crystal, space group, system, method, remark, highest-frequency Γ mode without LO–TO splitting [cm⁻¹], experiment
tetragonal ZnMoTiHf, P4mm, -, PET-OMat-S (machine-learned potential), without LO-TO splitting, 263, -
tetragonal MgCs2H4, I4/mmm, -, PET-MAD-S 1.6+D3(BJ) (machine-learned potential), without LO-TO splitting, 1121, -
tetragonal Pd3Au4, I4/mmm, lattice fixed to that of Au4Cu3, EAM (force field), doubtful: it relaxed to a cell whose proportions differ from the given one's by over 8%; without LO-TO splitting, 208, -
trigonal ordered Cs1.5Na0.5Mo0.5W0.5O4, P3m1, "+1% (0001) biaxial strain, out-of-plane dimension fixed", PBEsol, without LO-TO splitting, 923, -
tetragonal VBi2SbO8, I-4, -, PBEsol, without LO-TO splitting, 774, -
rhombohedral HgNa2Cs2Sb2, R-3m, lattice fixed to that of Cs2Na2HgAs2, PET-OMat-S+D3(BJ) (machine-learned potential), without LO-TO splitting, 218, -
monoclinic ordered Sc0.4In0.2Al0.4N, C2/m, -, PET-OMat-S (machine-learned potential), without LO-TO splitting, 700, -
tetragonal Pt2YCa, P4/mmm, +1.5% strain applied along the [001] axis, HSE06, without LO-TO splitting, 222, -
monoclinic CdCa4SrSe6, C2/m, -3.6% (010) biaxial strain, r²SCAN, without LO-TO splitting, 248, -
Cd4Zn3S5Te2, R3m, -0.5% biaxial strain in the (0001) plane, Stillinger-Weber (force field), without LO-TO splitting, 434, -
Ta4W5, P-3m1, -, EAM (force field), without LO-TO splitting, 187, -
Lu2Si2S7, C2/m, -, r²SCAN, without LO-TO splitting, 536, -
orthorhombic ordered Ge0.25Si0.75, Pmmn, -, r²SCAN, without LO-TO splitting, 506, "Ge0.25Si0.75 (diamond-type random alloy, Fd-3m): highest zone-centre phonon = 502 cm⁻¹ (film, 300 K, Raman scattering)"
GaY2ScN4, Cm, -, r²SCAN, without LO-TO splitting, 616, -
alpha-potassium hydrogen fluoride, I4/mcm, -, r²SCAN, without LO-TO splitting, 1368, highest zone-centre phonon = 1450 cm⁻¹ (infrared absorption between 90 and 293 K)
monoclinic ordered CsCuTe0.75Se0.25, Cm, "under uniaxial strain of -4.5% in the [100] direction, other dimensions fixed", r²SCAN, without LO-TO splitting, 307, -